YV6Sn6 (P6/mmm): theory against experiment

Lattice constant a: calculated: r2SCAN 5.477 Å; PBE 5.508 Å | expt.: 5.52 Å (MgFe6Ge6-type hexagonal, single crystal, 300 K, single-crystal X-ray diffraction)
Lattice constant c: calculated: PBE 9.259 Å; r2SCAN 9.218 Å | expt.: 9.191 Å (single crystal, single-crystal X-ray diffraction); 9.168 Å (MgFe6Ge6-type hexagonal, single crystal, 300 K, single-crystal X-ray diffraction)
Debye temperature: calculated: r2SCAN 423 K | expt.: 400 K (single crystal, calorimetric, T^3 term of low-temperature heat capacity in 30 kOe)